{"compound": "MgRuGa", "space_group": "Pmmm", "system": "(100)-plane biaxial strain: +1.6%", "method": "MACE-MPA-0 (machine-learned potential)", "remark": "without LO-TO splitting", "highest Γ-point phonon frequency [cm⁻¹]": 253}
{"compound": "In₂Ga₂PSb₃", "space_group": "P3m1", "method": "vdW-DF2", "remark": "without LO-TO splitting", "highest Γ-point phonon frequency [cm⁻¹]": 262}
{"compound": "HgPb₃Se₃Te", "space_group": "R3m", "method": "HSE06 hybrid DFT", "remark": "without LO-TO splitting", "highest Γ-point phonon frequency [cm⁻¹]": 170}
{"compound": "CdI2-type NiO₂", "system": "under uniaxial strain of +1.6% in the [1-100] direction, other dimensions fixed", "method": "r²SCAN+D3(BJ)", "remark": "without LO-TO splitting", "highest Γ-point phonon frequency [cm⁻¹]": 673}
{"compound": "Pb2BeSSe2", "space_group": "Imm2", "method": "DFT (PBEsol)", "remark": "without LO-TO splitting", "highest Γ-point phonon frequency [cm⁻¹]": 303}
{"compound": "In₂S₃", "space_group": "R-3c", "system": "shear strain of +1.5% between the [0001] and [1-100] directions", "method": "DFT-LDA", "remark": "without LO-TO splitting", "highest Γ-point phonon frequency [cm⁻¹]": 349, "experimental value": "unstrained In2S3 (beta, I41/amd): highest zone-centre phonon 368 cm⁻¹ (300 K, Raman)"}
{"compound": "Cu₂Te₂Se", "space_group": "C2/m", "system": "at the lattice parameters of Ag₂Te₂Se", "method": "r2SCAN meta-GGA", "remark": "without LO-TO splitting", "highest Γ-point phonon frequency [cm⁻¹]": 110}
{"compound": "TiAg", "space_group": "Pmma", "system": "(010)-plane biaxial strain: -1.2%", "method": "PET-OMat-S (machine-learned potential)", "remark": "without LO-TO splitting", "highest Γ-point phonon frequency [cm⁻¹]": 214}
{"compound": "ilmenite-type LiNbO₃", "space_group": "R-3", "system": "+2% biaxial strain parallel to (11-20), zero out-of-plane strain", "method": "HSE06 hybrid DFT", "remark": "without LO-TO splitting", "highest Γ-point phonon frequency [cm⁻¹]": 802, "experimental value": "unstrained LiNbO3 (R-3): highest zone-centre phonon 738 cm⁻¹ (powder, Raman scattering)"}
{"compound": "K₂GeClBr₃", "space_group": "Immm", "method": "rev-vdW-DF2", "remark": "without LO-TO splitting", "highest Γ-point phonon frequency [cm⁻¹]": 131}
{"compound": "Zr₂SiAsTe₂", "space_group": "P-4m2", "system": "(001)-plane biaxial strain: +0.75%", "method": "HSE06+D3(BJ)", "remark": "without LO-TO splitting", "highest Γ-point phonon frequency [cm⁻¹]": 358}
{"compound": "Ca2PtO4", "space_group": "Pbam", "method": "vdW-DF-cx", "remark": "without LO-TO splitting", "highest Γ-point phonon frequency [cm⁻¹]": 583}